First-principles data

Crystal & Symmetry & Case & Functional & Remark & Result & experimental value \\
\hline
TlLaSeTe & R3m, rhombohedral & - & MVS & - & computed electronic band gap 1.65 eV & - \\
V3Mo2Rh & P4/mmm & (101) surface, 8.6 Å film & HISS & - & density of electronic states g(E) within roughly 0.2 eV on either side of the Fermi level 0.466 states/eV per atom & - \\
RuMgO$_{4}$ & - & (001)-cut slab, about 8 Å thick ({101} on the underlying tetragonal axes) & PBEsol & - & lattice parameter a 4.518 Å; lattice constant b 5.599 Å; average nearest-neighbour interatomic distance 1.858 Å; vertical distance between the top and bottom atoms 6.722 Å & - \\
Ni$_{3}$Ru$_{4}$Ir & P2/m, monoclinic & - & HSE06 & - & density of electronic states g(E) within roughly 0.4 eV on either side of the Fermi level 0.829 states/eV per atom & - \\
Y$_{2}$SSe$_{2}$ & Cmcm, orthorhombic & neutral Va$_\text{Y}$ center (6-fold site), 30-atom cell & optPBE-vdW & - & computed energy separation between the highest filled and lowest empty states 0.000 eV & - \\
ZnNi$_{4}$U & F$\bar{4}$3m, cubic & Li$_\text{Zn}$ center, 1 in 4 & r²SCAN & - & energy of substitution 0.46 eV & - \\
Cd$_{4}$OSe$_{2}$S & Pc, monoclinic & - & HSE06 & - & mean nearest-neighbour (NN) distance of sulfur for a coordination number of 4 2.551 Å; mean nearest-neighbour (NN) distance of selenium for a coordination number of 4 2.662 Å & - \\
Zr$_{2}$S$_{3}$ & C2/m, monoclinic & (010)-oriented surface, 16.1 Å film & r²SCAN & - & computed electronic band gap 0.00 eV & - \\
Cd$_{3}$Mg$_{2}$S$_{2}$Se$_{3}$ & Cm, monoclinic & (010)-oriented surface, 4.2 Å film & HISS & - & computed electronic band gap 3.79 eV & - \\
W$_{3}$TiN$_{4}$ & Imm2, orthorhombic & (100)-oriented surface, 5.7 Å film & r2SCAN+D3(BJ) & - & surface formation energy 3.07 J/m² & - \\
Rh$_{4}$InLiO$_{8}$ & F$\bar{4}$3m, cubic & neutral F$_\text{i}$ center, 28-atom cell, from the pure elements & mBEEF & doubtful: it includes the strain energy of another functional's geometry & energy of formation -0.81 eV & - \\
NbTe$_{4}$ (niobium tetratelluride) & C2/c, monoclinic & Ge$_\text{Nb}$ center, 1 in 6 & PBEsol & doubtful & energy of substitution 2.57 eV & - \\
wurtzite magnesium sulfide & P6$_{3}$mc, hexagonal & (11$\bar{2}$0)-oriented surface, 6.0 Å film & r2SCAN+D4 & - & ionisation energy 6.41 eV & - \\
Ga$_{2}$In$_{3}$N$_{5}$ & Cm, monoclinic & neutral N$_\text{i}$ center, 30-atom cell & PBEsol & doubtful: the moment doesn't fit the electron count, so bands are partly filled on this k-mesh & net μ$_{spin}$ per cell 1.121 μ_B; highest spin magnetic moment among all atomic sites 0.332 μ_B & - \\
ZnFr$_{2}$Te$_{2}$ & C2/c, monoclinic & neutral H$_\text{i}$ center, 30-atom cell & HLE16 & doubtful: differences from other cells or methods may come from unequal k-meshes, smearings or other settings & highest spin magnetic moment among all atomic sites 0.397 μ_B & - \\
alpha-germanium telluride & R3m, rhombohedral & Cr$_\text{Ge}$ center, 6.25% Cr & Hartree-Fock & doubtful & computed largest E$_{g}$ near the Fermi energy 1.906 eV; computed energy separation between the highest filled and lowest empty states 0.000 eV & undoped GeTe (distorted rock salt, R3m): band gap 0.6 eV \\